formula; symmetry; case; method; remark; result; measured
ReMoS2Se2; -; two-dimensional structure; PBE; -; "unit-cell edge length a 3.189 Å; cell length b 5.652 Å; average nearest-neighbor distance ⟨d_NN⟩ 2.438 Å; thickness t measured between outermost atomic centres 3.425 Å; shortest S–neighbor distance in the first coordination shell 2.371 Å; longest S–X distance (X = first-shell neighbor) 2.475 Å"; -
Nb5MoC3B3; P3m1; at 7.5 GPa; PET-MAD-S 1.6 (machine-learned potential); -; atomic volume 11.3 Å³/atom; -
Ti2Mo2CN; I-4m2; 3 GPa; PBEsol; -; DOS within ~0.2 eV of E_F 0.799 states/eV per atom; -
lead(II) oxide (PbO); -; two-dimensional structure, uniaxial strain of -2.4% in the sheet plane, transverse to the shortest primitive vector; HSE03; -; theoretical VBM–CBM gap 3.49 eV; -
TaReS4; P-6m2; on the lattice of TaReSe4; r2SCAN; -; theoretical VBM–CBM gap 0.00 eV; -
titanium trisulfide (TiS3); P2_1/m; -; PET-MAD-S 1.6+D3(BJ) (machine-learned potential); -; atomic volume 18.4 Å³/atom; volume = 18.12 Å³/atom (293 K, diffraction)
Ti2Hf3Nb2C7; Imm2; 5 GPa; PBE; -; DOS within ~0.4 eV of E_F 0.239 states/eV per atom; -
MgZn5O6; R3; (0001) biaxial strain, ε = -2%; PBE; -; "unit-cell edge length a 5.580 Å; lattice parameter c 16.15 Å; density 5.117 g/cm³; average nearest-neighbor distance ⟨d_NN⟩ 1.981 Å; shortest O–neighbor distance in the first coordination shell 1.966 Å; longest O–X distance (X = first-shell neighbor) 2.005 Å"; -
La2CoTiO6; Fm-3m; -; PBE; not the ground state; "DOS within ~0.2 eV of E_F 0.503 states/eV per atom; spin polarisation near the Fermi level -82.41 %; largest atomic spin magnetic moment 2.460 Bohr magnetons"; La2CoTiO6 (P21/c): ordered moment = 2.88 μB (for Co, 1.5 K, neutron powder diffraction)
PZT 50/50 (Pb2ZrTiO6); Amm2; under uniaxial strain of -1% in the [010] direction; PBE; -; "ΔE vs. the undeformed cell 0.327 meV per atom; uniaxial stress (tension positive) -0.987 GPa"; -
Mg3Mn4O7; Immm; -1.2% biaxial strain in the (100) plane; PBEsol; -; atomic volume 9.8 Å³/atom; -
OsSi; Pm-3m; -; PBEsol; without LO-TO splitting; highest Γ-point phonon frequency 249 cm-1; -
alpha-Sr2VO4; -; (110) biaxial strain, ε = -0.75%; SCAN; -; net spin moment 0.14 μB/atom; -
Ti2VCN2; P-3m1; under uniaxial strain of +1.6% in the [0001] direction; optB88-vdW; doubtful; DOS within ~0.2 eV of E_F 0.496 states/eV per atom; -
strontium titanate (SrTiO3); Amm2; -; GLLB-SC; doubtful; hole conductivity effective mass (directional harmonic mean) 1.284 m_0; -
Si2N2O; Cmc21; -; PET-OMAD-S (machine-learned potential); -; min. optical phonon freq. at Γ (imag. as negative) 179.7 cm-1; -
W7Mo; C2/m; (001) biaxial strain, ε = +1.2%; r2SCAN; -; "DOS within ~0.2 eV of E_F 0.433 states/eV per atom; ΔE vs. the undeformed cell 7.930 meV per atom; mean in-plane stress (negative in compression) 6.410 GPa"; -
IGZO (InGaZnO4); R3m; (0001) biaxial strain, ε = +2%; PBE; -; perpendicular strain ε_⊥ along the (0001) normal -1.909 %; -
rock-salt ScN; Fm-3m; -; BLYP; -; "Hill-averaged shear modulus G_H 146.6 GPa; polycrystalline Young's modulus (Hill) 347.4 GPa; second-order elastic constant C11 350.8 GPa; second-order elastic constant C12 100.1 GPa; second-order elastic constant C44 162.8 GPa; Poisson's ratio (Hill) 0.185"; -
TiSSe; P3m1; -; PBE+SOC; -; "DOS within ~0.2 eV of E_F 0.255 states/eV per atom; Fermi velocity averaged over the Fermi surface 3.604 10⁵ m/s"; -
Ga3AlP4; Amm2; -2% biaxial strain in the (001) plane; PW91; -; atomic volume 20.7 Å³/atom; -
Mg10TlAl; C2; -; PBE; -; formation energy 0.00 eV atom⁻¹; -
tetragonal lead titanate; P4mm; +2.4% biaxial strain parallel to (001), zero out-of-plane strain; PBEsol; -; "min. optical phonon freq. at Γ (imag. as negative) 77.35 cm-1; relative permittivity ε_r (electronic contribution, averaged over directions) 6.974; long-wavelength refractive index n_∞ averaged over polarisation directions 2.641; birefringence Δn (n_e − n_o) -0.101"; unstrained PbTiO3 (P4mm): electronic permittivity = 7 (300 K), refractive index = 2.668 (ceramic, at 633 nm)
CuAu-I-type Ga2AsSb; -; under uniaxial strain of +4.5% in the [001] direction; LDA; -; "ΔE vs. the undeformed cell 11.24 meV per atom; uniaxial stress (tension positive) 3.370 GPa"; -